First-principles data

Compound, Symmetry, Case, experimental value, Functional, Remark, Result
ordered FrBr0.75I0.25, Cmmm, -, -, GGA-PBEsol, -, conduction-band effective mass 0.32 mₑ
Sc3InAl2N6, P3m1, -, -, r²SCAN, doubtful, lattice thermal conductivity parallel to c (300 K) 6.549 W/(m·K)
HfCuGa, Immm, -, -, PET-OMAD-S (machine-learned potential), -, average volume per atom 16 Å³/atom
InNbO4, Pnc2, -1.2% equibiaxial strain in (001), unstrained InNbO4 (P2/c): volume 11.96 Å³/atom (diffraction), r²SCAN+D3(BJ), -, average volume per atom 12 Å³/atom
Sn2PbSi, P-6m2, -3% [0001] uniaxial strain, -, HSEsol, doubtful, DOS within ~0.2 eV of E_F 0.134 states/eV per atom
HfV3Ga2C2, P3m1, same cell size and shape as HfV3Al2C2, -, r²SCAN, -, room-temperature resistivity 37 μΩ·cm
ordered ScZr0.5Ti0.5Ag4, I4/mmm, -, -, AM05, -, magnetic moment per atom 0.1 μ_B/atom
Na3EuBi2S6, C2/m, -, -, r²SCAN, -, magnetic moment per atom 0.5 μ_B/atom
Ca3MgO, Pm-3m, -, -, AM05, -, lowest zone-centre optic mode frequency (negative when imaginary) 154.6 1/cm
Hf2Mo, Cmcm, "[010] axis strained by +2%, remaining dimensions unchanged", -, GGA-PBEsol, without LO-TO splitting, highest phonon wavenumber at q = 0 (without LO–TO splitting) 180 1/cm
InAuO2, P6_3/mmc, -, -, DFT-LDA, -, DOS within ~0.2 eV of E_F 0.134 states/eV per atom
BaSrMg4Au2Ag2, Amm2, -, -, GGA-PBEsol, -, DOS within ~0.4 eV of E_F 0.528 states/eV per atom; G_Hill 16.51 GPa; E_VRH 44.42 GPa; highest Gamma-point phonon wavenumber of the calculated cell 267.3 1/cm; ΔH_mix relative to BaMg2AuAg (I4mm) and SrMg2AuAg (I4mm) 3.407 meV/atom; Poisson's ratio (Hill) 0.345
InGeTe3, P-31m, -, -, HSE06+D3(BJ), -, conduction-band effective mass 0.31 mₑ
BeZn3SeTe3, Amm2, -, -, r²SCAN, -, lowest zone-centre optic mode frequency (negative when imaginary) 48.56 1/cm; mean phonon thermal conductivity κ_ph at a temperature of 300 K 13.64 W/(m·K); direction-averaged lattice contribution to the thermal conductivity at 300 K with every element isotopically pure 14.41 W/(m·K)
Sn4HgPbS2Te4, Cm, -, -, PET-OMat-S (machine-learned potential), -, bulk modulus B 16 GPa
NiSi2, Cmce, -, -, rVV10, -, DOS within ~0.4 eV of E_F 0.332 states/eV per atom
BaPdAgGa, R3m, -, -, GGA-PBEsol, -, average volume per atom 24 Å³/atom
NaKAuAs, Ama2, -, -, GGA-PBEsol, doubtful, static dielectric constant κ 18
FeN4, P-1, -, -, GGA-PBEsol, -, average volume per atom 7 Å³/atom
ordered Mg0.5Zn0.5O, P6_3mc, at a pressure of 9 GPa, -, GGA-PBEsol, -, average volume per atom 11 Å³/atom
TiFeMo, Imma, -, -, GGA-PBEsol, -, average volume per atom 14 Å³/atom
Ca2PbBr6, C2/m, +1.2% biaxial strain in the (001) plane, -, HSE06+D3(BJ), without LO-TO splitting, highest phonon wavenumber at q = 0 (without LO–TO splitting) 230 1/cm
NbVC, Cmmm, -, -, GGA-PBEsol, -, DOS within ~0.2 eV of E_F 0.629 states/eV per atom; ħω_p (directional average) 3.543 eV; ρ_0λ averaged over transport directions 13.58 10⁻¹⁶ Ω m²
K2MgI4, I4/mmm, -, -, HSE, -, calculated E_g 3.4 eV
KY2F7, Cmmm, -, -, r²SCAN+D3(BJ)-ATM, -, calculated E_g (direct) 7.366 eV
SrPbSO6, P312, -, -, PBEsol+D3(BJ), -, E_form -1.5 eV/atom
BeInAlTeSe3, P1, at a pressure of 1.5 GPa, -, r²SCAN, -, length of lattice vector a 5.673 angstrom; b-axis lattice constant 5.704 angstrom; unit cell dimension c 6.673 angstrom; theoretical density 4.859 g/cm3; mean NN distance 2.345 angstrom; shortest Se–X distance (X in the first shell) 2.241 angstrom
Sr2CoZnO2Se2, P3m1, -1% [11-20] uniaxial strain, -, r²SCAN, not the ground state, maximum site-projected spin moment 2.336 μB; E(ε) − E(0) 0.543 meV/atom; longitudinal stress in uniaxial tension (+) or compression (−) -0.852 GPa
CaYLiS3, C2/m, -, -, r²SCAN, -, average volume per atom 21 Å³/atom
ZrSSe, P3m1, at a pressure of 1.5 GPa, -, PBEsol on HSE06 bands with spin–orbit coupling, -, "μ_n (directional avg., T = 300 K) 38.22 cm2/V·s; μ_n (⊥ c, T = 300 K) 46.71 cm2/V·s; electron mobility parallel to c at 300 K 21.24 cm2/V·s; Tr(μ_h)/3 at T = 300 K 62.69 cm2/V·s; hole mobility in the ab plane at 300 K 46.04 cm2/V·s; μ_h (∥ c, 300 K) 95.99 cm2/V·s"
bixbyite In2O3, Ia-3, -1.2% equibiaxial strain in (001), unstrained In2O3 (Ia-3): band gap 2.7 eV, HSE12s, -, calculated E_g (direct) 2.974 eV
wurtzite MgSe, P6_3mc, +1.5% equibiaxial strain in (11-20), "unstrained MgSe (phase not stated): refractive index 2.44 (at 589 nm); unstrained MgSe (rock-salt, Fm-3m): electronic permittivity 5.95", GGA-PBEsol, -, lowest zone-centre optic mode frequency (negative when imaginary) 53.55 1/cm; ⟨ε_∞⟩ 4.759; directionally averaged long-wavelength refractive index 2.182